DFT results

compound, space group, case, theory, remark, calculated widest gap near the Fermi level [eV], calculated gap between filled and empty levels [eV], expt.
ScIn2AlN4, R3m, -, hybrid DFT (HSE06), -, 2.799, 2.799, -
Rb2NiAs2, Cmcm, -, hybrid DFT (HSE06), -, 1.566, 1.566, -
Bi4Sb2SeTe8, -, isolated sheet, hybrid DFT (HSE06), -, 1.128, 1.128, -
BeZn6S4Te3, Cm, "substitutional cadmium on the zinc site (site 3 of 6), 1/12 substitution", hybrid DFT (HSE06), -, 1.960, 1.960, -
CaMg2AsSb, P3m1, "neutral magnesium vacancy (4-fold site), calculated in a cell of 45 atoms", hybrid DFT (HSE06), -, 1.396, 0.000, -
Li5PS, P4/mmm, -, DD-r²SCANH, -, 2.758, 2.758, -
K2Na2SSe, P4mm, "neutral Se vacancy, 48-atom cell", vdW-DF-C09, -, 1.541, 0.984, -
4H-stannic sulfide, -, -, hybrid DFT (HSE06), -, 2.182, 2.182, "band gap 2.22 eV (4-layer polytype, optical absorption)"
3C-carborundum, -, "substitutional iron on the silicon site, 1/27 substitution", hybrid DFT (HSE06), -, 1.938, 1.938, "undoped SiC (3C, zincblende, F-43m): band gap 2.4 eV (298 K)"
Ga4Al2P3As3, P-4m2, -, hybrid DFT (HSE06), -, 1.937, 1.937, -
Ga7AlP3As5, Cm, "Bi substituting for As (site 4 of 5), 1 in 10", hybrid DFT (HSE06), -, 1.372, 1.372, -
Ca3Ga2O6, I4/mmm, "substitutional nitrogen on the oxygen site (2-fold site), 4.17% N doping", r²SCAN+D3(BJ)-ATM, -, 1.085, 1.085, -
In3Al3P2Sb4, P1, -, r²SCANh, -, 0.786, 0.786, -
TaNbO5, P2/m, "substitutional chlorine on the oxygen site (site 4 of 6), 1/20 substitution", GW (G0W0 from r²SCAN), -, 1.768, 1.024, -
NbVO5, P21/m, "substitutional tantalum on the vanadium site, 25% Ta doping", hybrid DFT (HSE06), -, 3.351, 3.351, -
HfSiC2, P3m1, -, hybrid DFT (HSE06), -, 1.423, 1.423, -
PbCd3SeTe3, Pmm2, "neutral Se-on-Te antisite (next to 3 Cd and 1 Pb), 32-atom cell", DD-r²SCANH, -, 2.095, 2.095, -
GaAl4BN6, P3, "neutral gallium vacancy, calculated in a cell of 72 atoms", revTPSS, -, 2.570, 0.608, -
Al3NP2, Imm2, "Zn substituting for Al (next to 2 N), 1 in 27", hybrid DFT (HSE06), -, 0.966, 0.000, -
BaZnSe2, P42/m, -, DFT (PBEsol), -, 1.907, 1.907, -
RbMgBi, P4/nmm, "neutral rubidium vacancy, calculated in a cell of 24 atoms", DFT (r2SCAN), -, 0.964, 0.000, -
Lu2TiO5, C2/c, "neutral oxygen vacancy (site 2 of 3), calculated in a cell of 32 atoms", N12-SX, -, 2.681, 1.264, -
Ge2Sb4S3Te5, Cm, "substitutional phosphorus on the sulfur site (site 1 of 3), 1/9 substitution", hybrid DFT (HSE06), -, 0.242, 0.000, -
Sn6SiO8, F-43m, "substitutional selenium on the tin site, 16.7% Se doping", BEEF-vdW, doubtful: the cell's symmetry or starting geometry may have kept it from a lower structure, 0.778, 0.778, -